Calculated properties

When LaP2O4I [P4/mmm] is calculated with DFT (r2SCAN), the E_f is -1.53 eV atom⁻¹. We ran DFT-LDA on Sn6Se2TeS3 [C2] (remark: doubtful: it includes the strain energy of another functional's geometry) and found that its E_f is -0.40 eV atom⁻¹. We ran r²SCAN+rVV10 on FeHfF6 [R-3m] and found that its E_f is -3.38 eV atom⁻¹. When LuLa3S4TeSe [P1] is calculated with SG4, the E_f is -1.89 eV atom⁻¹. We ran PET-MAD-S 1.6 (machine-learned potential) on Cu5AuAg2 [Cmmm] and found that its E_f is 0.07 eV atom⁻¹. We ran hybrid DFT (HSE06) on Zn4CdSe2Te3 [R3m] and found that its E_f is -0.67 eV atom⁻¹. When Pt4Pd4ZnAg [C2/m] is calculated with PET-MAD-S 1.6 (machine-learned potential), the E_f is -0.13 eV atom⁻¹. When Al7AgLa2 [P4mm] is calculated with PET-OMAD-S (machine-learned potential), the E_f is -0.33 eV atom⁻¹. When Ga6NPSb4 [Pmm2] is calculated with DFT (PBEsol), the E_f is -0.08 eV atom⁻¹. We ran DFT (r2SCAN) on SnCuGe2O6 [R3] (remark: doubtful: it includes the strain energy of another functional's geometry) and found that its E_f is -1.39 eV atom⁻¹. When Sn5SSe3Te [R3m] is calculated with DFT (r2SCAN), the E_f is -0.38 eV atom⁻¹. We ran SCAN on B2 PdCu [Pm-3m] and found that its E_f is -0.13 eV atom⁻¹. Measurements on PdCu (Pm-3m) find a formation enthalpy of -25.3 kJ/mol. We ran hybrid DFT (HSE06) on Gd2B [R-3m] and found that its E_f is 0.07 eV atom⁻¹. When K2AsOF5 [I4mm] is calculated with hybrid DFT (HSE06), the E_f is -2.43 eV atom⁻¹. We ran revTPSS on MgCa4Te5 [Immm] (remark: doubtful: it includes the strain energy of another functional's geometry) and found that its E_f is -1.57 eV atom⁻¹. We ran DFT (r2SCAN) on AgNi3Ru2 [P4/mmm] and found that its E_f is 0.22 eV atom⁻¹. When TlRbS [P3m1] is calculated with PBEsol+D3(BJ), the E_f is -0.90 eV atom⁻¹. We ran AM05 on Ni2RhZr3 [P4/mmm] (remark: doubtful: it includes the strain energy of another functional's geometry) and found that its E_f is -0.47 eV atom⁻¹. We ran LAK on ceria (CeO2) and found that its E_f is -3.89 eV atom⁻¹. When it is measured, the formation enthalpy is -1088.7 kJ/mol (cerianite, 298.15 K). We ran r²SCAN-L on Al3NiAu2Ti2Hf [Amm2] and found that its E_f is -0.51 eV atom⁻¹. When CuAg [I41/amd] is calculated with r²SCAN+rVV10 (remark: doubtful: it includes the strain energy of another functional's geometry), the E_f is 0.12 eV atom⁻¹. When MgLa2TiO6 [R-3] is calculated with DFT (PBEsol), the E_f is -3.39 eV atom⁻¹. When Al4BaGeSi2 [P4/mmm] is calculated with SG4, the E_f is -0.12 eV atom⁻¹. We ran DFT (r2SCAN) on Zn2Pt2Rh2MoNb [C222] and found that its E_f is -0.45 eV atom⁻¹. We ran rev-vdW-DF2 on Tl3CuSb2Te2 [P-4m2] and found that its E_f is 0.08 eV atom⁻¹. We ran SG4 on Pd3Au3Cu3In2Sn [P-1] and found that its E_f is -0.28 eV atom⁻¹. When Be3CdS3Se [Pmm2] is calculated with DFT (PBEsol), the E_f is -0.85 eV atom⁻¹. When CdTa2O6 [Imm2] is calculated with AM05, the E_f is -2.47 eV atom⁻¹. When ordered Sr0.5Ca0.5Si2 [I-4m2] is calculated with DFT (r2SCAN), the E_f is -0.40 eV atom⁻¹. We ran RPA@r²SCAN on Li2NaBN2 [I4/mmm] and found that its E_f is -0.84 eV atom⁻¹. When Ga4NAs2Sb [I-4] is calculated with rev-vdW-DF2 (remark: doubtful: it includes the strain energy of another functional's geometry), the E_f is -0.16 eV atom⁻¹. When Cd3Sn2Te5 [C2/m] is calculated with PET-OMAD-S (machine-learned potential), the E_f is -0.29 eV atom⁻¹.